First-principles data

Calculations on α-Ga (external pressure of 8 GPa) with r2SCAN yield a lowest optical phonon at the zone centre (negative if imaginary) of 85.78 cm⁻¹.
Calculations on In3GaSb4 [Amm2] with PBE yield a lowest optical phonon at the zone centre (negative if imaginary) of -121.4 cm⁻¹.
Calculations on SiTi [Fm-3m] (-0.5% biaxial strain in the (001) plane) with PBE yield a lowest optical phonon at the zone centre (negative if imaginary) of 391.4 cm⁻¹.
With MACE-MPA-0 (machine-learned potential), we obtain for PbY2ZrO6 [R32] a lowest optical phonon at the zone centre (negative if imaginary) of -260.1 cm⁻¹.
With PET-OMAD-S (machine-learned potential), we obtain for ScSnSe2I [I-4m2] a lowest optical phonon at the zone centre (negative if imaginary) of 23.44 cm⁻¹.
With PET-OMat-S (machine-learned potential), we obtain for WGa4 [Immm] a lowest optical phonon at the zone centre (negative if imaginary) of 14.76 cm⁻¹.
With LDA, we obtain for Nb2AlC MAX phase [P6_3/mmc] (external pressure of 12 GPa) a lowest optical phonon at the zone centre (negative if imaginary) of 90.95 cm⁻¹.
With PBE, we obtain for Ruddlesden-Popper Ba2PbO4 [I4/mmm] (at 5 GPa) a lowest optical phonon at the zone centre (negative if imaginary) of 78.53 cm⁻¹.
With r2SCAN, we obtain for ScTlSe2 [R-3m] (ε_[0001] = -1.2%, uniaxial) a lowest optical phonon at the zone centre (negative if imaginary) of 47.43 cm⁻¹.
Calculations on SrLaZnNbO6 [F-43m] with MACE-MPA-0+D3(BJ) (machine-learned potential) yield a lowest optical phonon at the zone centre (negative if imaginary) of -241.4 cm⁻¹.
With RPBE, we obtain for GeSb2Se4 [I-4m2] a lowest optical phonon at the zone centre (negative if imaginary) of -127.9 cm⁻¹.
Calculations on Cu2GaAlO4 [P2/m] with PBEsol yield a lowest optical phonon at the zone centre (negative if imaginary) of 82.97 cm⁻¹, a mean electronic relative permittivity of 5.773 and a long-wavelength refractive index (mean over directions) of 2.403.
With PBEsol, we obtain for matlockite-type SrFCl a lowest optical phonon at the zone centre (negative if imaginary) of 104.6 cm⁻¹, a mean electronic relative permittivity of 2.991, a long-wavelength refractive index (mean over directions) of 1.730 and a birefringence (extraordinary less ordinary index) of -0.019. Measurements on it find an electronic permittivity of 2.71 (in the basal plane) and a refractive index of 1.627 (tetragonal, at 589 nm, along c).
Calculations on a free-standing 2D crystal of WVS4 (under an in-plane biaxial strain of +2.4%) with PBEsol yield a lowest optical phonon at the zone centre (negative if imaginary) of 141.9 cm⁻¹.
With PET-OMAD-S (machine-learned potential), we obtain for YScGaN3 [Cm] a lowest optical phonon at the zone centre (negative if imaginary) of 63.33 cm⁻¹.
With PET-MAD-S 1.6 (machine-learned potential), we obtain for V2NbCN2 [Pm] a lowest optical phonon at the zone centre (negative if imaginary) of 218.8 cm⁻¹.